Calculated properties

Calculations on AuCu2In (space group I-4m2) with PET-OMat-S (machine-learned potential) yield a formation energy per atom of -0.05 eV/atom.

With AM05, we obtain for BaCs2Se4Zn2 (space group C2/m) (remark: doubtful: it includes the strain energy of another functional's geometry) a formation energy per atom of -1.17 eV/atom.

Calculations on alpha-silver gallate (uniaxially strained by -1.5% along [1-100]) with BEEF-vdW yield a volume per atom of 12.6 A^3/atom. In experiments on unstrained AgGaO2 (Pna21), the volume is 13.59 Å³/atom (293 K, diffraction).

Calculations on Pb3SnSe3Te (space group R3m) (-3% biaxial strain in the (0001) plane, other dimensions held) with GFN1-xTB (tight binding) yield a lowest Γ-point phonon frequency excluding acoustic modes (imaginary reported as negative) of 53.34 cm-1.

With HSE03, we obtain for AlTlSb2 (space group I-42d) (on the lattice of AlTlBi2) a calculated band-gap energy of 0.00 eV.

Calculations on In5N6Sc (space group P31m) with GFN1-xTB (tight binding) yield a lowest Γ-point phonon frequency excluding acoustic modes (imaginary reported as negative) of 72.11 cm-1.

With MS-B86bl, we obtain for PdSb3Zr2 (space group P-4m2) (under biaxial strain of +3% in the (001) plane) a near-Fermi-level density of states (DOS, window half-width ≈ 0.2 eV) of 0.552 states/eV per atom, an E_strain of 19.05 meV atom⁻¹ and an average in-plane stress (tensile positive) of 4.473 GPa.

Calculations on CuRh2Zn (space group I-4m2) with r²SCAN yield a volume per atom of 13.2 A^3/atom.

With PET-OMAD-S+D3(BJ) (machine-learned potential), we obtain for GaBNAs (space group P-6m2) a bulk modulus K of 81 GPa.

With rVV10, we obtain for orthorhombic germanium(II) sulfide (shear strain of +4.5% between the [010] and [100] directions) a lowest Γ-point phonon frequency excluding acoustic modes (imaginary reported as negative) of 45.35 cm-1.

Calculations on B6MgTi2 (space group P6/mmm) with PET-MAD-S 1.6 (machine-learned potential) yield a Hill shear modulus of 194.2 GPa, a Young's modulus (Voigt–Reuss–Hill average) of 420.2 GPa, a single-crystal elastic constant C11 of 463.5 GPa, a single-crystal elastic constant C12 of 33.17 GPa, a single-crystal elastic constant C13 of 38.63 GPa and a single-crystal elastic constant C33 of 366.4 GPa.

Calculations on stannite BeCu2SnSe4 (space group I-42m) with r²SCAN yield a lowest Γ-point phonon frequency excluding acoustic modes (imaginary reported as negative) of 66.68 cm-1.